First-principles data

With r2SCAN+rVV10, we obtain for the (0001) surface of NaAcS2 in R-3m, #166 an ionisation energy of 4.3 eV.

With r2SCAN, of the electrons alone, at long wavelengths, we obtain for MgZn2BeO4 in I-42m a n_max − n_min of 0.004 and a real part of the refractive index of 1.871.

With r²SCAN, we obtain for LiPa2Ru4Sn in P4/mmm, #123 a density ρ of 11.70 g/cm3, a cohesive energy E_c of 5.70 eV per atom and an electronic DOS g(E_F) of 0.493 per eV per atom.

Calculations on TlHg3Cd3SnAs3Se12 in R3, #146 (temperature: 200) with r2SCAN+rVV10 yield a c-axis κ_lat at 200 K from first-principles Boltzmann transport (r²SCAN) of 0.39 W/mK.

With r²SCAN, we obtain for Ta2ReIr3Zn2 in Pn-3m, #224 (spin-restricted) a cell volume per atom of 15 Å³/atom.

Calculations on NaCuO2 in C2/m, #12 (temperature: 300) with Boltzmann equation in the hybrid HSE06 yield an average κ_L at 300 K (HSE06, BTE) of 16.95 W/mK, a HSE06 Boltzmann-transport lattice thermal conductivity κ_l along the poorest-conducting direction at 300 K of 3.78 W/mK, a κ_ph anisotropy ratio (max/min, 300 K, HSE06-BTE) of 10.27, an average phonon linewidth-to-frequency ratio at 300 K from the Boltzmann transport equation with HSE06 of 2.16 % and a coherence (tunnelling) conductivity normalised to total κ_L at 300 K (HSE06 + BTE) of 1.60 %.

With r²SCAN, we obtain for CsRbHfWB2O9 in P21, #4 a decomposition energy ΔE_d (compound minus competing phases) of 28 meV per atom.

With r²SCAN, we obtain for the (110) surface of Ir3Ge7 in Im-3m, #229 a work function of 4.5 eV.

Calculations on V5C4 in I4/m, #87 with GGA-PBEsol yield a shear modulus G of 171 GPa and an elastic modulus (E) of 418 GPa.

With r²SCAN, we obtain for BaMgPdPtO6 in P-31m, #162 a shear modulus G of 35 GPa and an elastic modulus (E) of 94 GPa.

Calculations on stannite Cu2ZnSiTe4 in I-42m (temperature: 900, bands: hse06, carriers: electrons, doping: 19) with perturbation theory (r2SCAN) yield an optical dielectric constant (AMSET input) of 11.2.

Calculations on rutile HfO2 in P42/mnm, #136 (temperature: 300, grain: 20) with Boltzmann equation in r2SCAN yield a directionally averaged lattice thermal conductivity κ_L at 300 K from the r2SCAN phonon BTE of 26.40 W/mK, a 300 K lattice thermal conductivity (LTC) in the lowest-κ direction from r2SCAN Boltzmann transport calculations of 22.36 W/mK, a ratio of κ_L in the most conductive direction to that in the least conductive at 300 K (Boltzmann transport, r²SCAN) of 1.54, an average phonon broadening relative to mode frequency at 300 K from the BTE with the r2SCAN functional of 1.40 %, a relative coherence contribution to the lattice thermal conductivity at 300 K (BTE, r2SCAN) of 1.00 % and a r2SCAN orientationally averaged lattice thermal conductivity κ_lat for 20 nm grains at 300 K of 8.9 W/mK. Experimentally, HfO2 (phase not stated) has a thermal conductivity of 1.14 W/(m K) (298 to 698 K).

With GGA-PBEsol, we obtain for Ba2CeGeO6 in Fm-3m, #225 a calculated band gap of 2.1 eV.

Calculations on Ba2Sr2LaAl3Ta2O15 in R-3m with r²SCAN yield a density ρ of 7.05 g/cm3, a decomposition energy ΔE_d (compound minus competing phases) of 23 meV per atom and a cohesive energy E_c of 6.61 eV per atom.

With r2SCANh, we obtain for Ba3Nb5O14N in Pc, #7 an electronic contribution to the dielectric constant of 4.96, a wavenumber of the lowest optical phonon at the Γ point of 33 cm^-1 and a highest phonon frequency at Γ with the non-analytical term correction of 1010 cm^-1.

Calculations on the (0001) surface of Nb2In7N in P-3m1, #164 with r²SCAN yield a γ_surf of 0.3 J m-2.

With r2SCAN+U, we obtain for BaCu10O6 in P42212, #94 a density ρ of 5.84 g/cm3 and a decomposition energy ΔE_d (compound minus competing phases) of 37 meV per atom.

Calculations on ordered Mg0.75Zn0.25O in Pm-3m, #221 (temperature: 300, grain: 20) with r²SCAN yield a c-axis κ_lat at 300 K from first-principles Boltzmann transport (r²SCAN) of 23.26 W/mK.

With r2SCAN+U, we obtain for MnPdO4 in Fdd2 a shear modulus G of 117 GPa and an elastic modulus (E) of 298 GPa.

Calculations on CuPt2TiO7 in P-1, #2 with HSE yield a calculated band gap of 2.5 eV.

With r2SCAN, at 300 K with vibrations, we obtain for Ca4Al6O13 in I-43m, #217 an equilibrium volume at 300 K (r2SCAN + phonons) of 14.89 Å³/atom. As measured, it has a volume of 15.12 Å³/atom (diffraction).

Calculations on SnS in Ama2 with r2SCAN+rVV10 yield a bulk elastic modulus of 25 GPa. Experiment gives SnS (gamma) a bulk modulus of 86 GPa.

With r²SCAN, we obtain for MgZr2N3 in Cmmm, #65 a total magnetic moment per atom of 0.0 Bohr magnetons per atom.

Calculations on HfSnO4 in P-421m, #113 with r²SCAN yield a cell volume per atom of 12 Å³/atom.